* Ta5NbN3 (Cm), O_N (site 2 of 2), 1 in every 9 substituted: r2SCAN+D3(BJ)-ATM density of states within about 0.4 eV of the Fermi level 0.378 states/eV per atom
* Ga2AlN3 (Imm2): r2SCAN+D3(BJ) theoretical widest gap near the Fermi level 2.958 eV, theoretical gap between filled and empty levels 2.958 eV; vs measured: Ga2AlN3 (alloy, P63mc): band gap = 4.09 eV (film, photoluminescence peak)
* BaNiS2 (P4/nmm), Al_Ni, Al doping level: 25%: DFT-PBE density of states within about 0.4 eV of the Fermi level 0.459 states/eV per atom, spin polarisation near the Fermi level -23.40 %, net spin moment of the cell 2.185 μB, largest spin moment on one atom 0.707 μB
* HfNbO4 (P-4m2), V_Nb⁰, 24-atom host supercell, chemical potentials taken from the elemental phases: DFT (LDA) (remark: doubtful: it includes the strain energy of another functional's geometry) defect formation energy 3.1 eV
* CoIr (P4/mmm): DFT-PBE (remark: doubtful) volume 13 Å³/atom
* Li2HfF6 (P-31m): PET-MAD-S 1.6 (machine-learned potential) energy of formation -3.7 eV/atom
* GaAl2Sb2As (Imm2), (100) surface, 8.6 Å film: DFT (r2SCAN) electron affinity 4.0 eV
* ZnSnTe3 (R3m): DFT-PBE density of states within about 0.2 eV of the Fermi level 0.428 states/eV per atom
* TiMoS4 (Cm): DFT (LDA) (remark: doubtful: it includes the strain energy of another functional's geometry) energy of formation -1.2 eV/atom
* WSSe (P-3m1): PET-OMAD-S+D3(BJ) (machine-learned potential) volume 18 Å³/atom
* YSc2N3 (P2/m), O_N (site 4 of 4), 1 in every 12 substituted: rev-vdW-DF2 (remark: doubtful: it includes the strain energy of another functional's geometry) substitution energy -3.2 eV
* Ca3Hf3Al2C2 (P-4m2), W_Hf (12-fold site), W doping level: 8.33%: DFT-PBE lattice constant a 4.635 Å, lattice constant c 9.434 Å, mean distance from the doped site to its 2 nearest neighbours 2.153 Å, change in volume per atom -1.328 %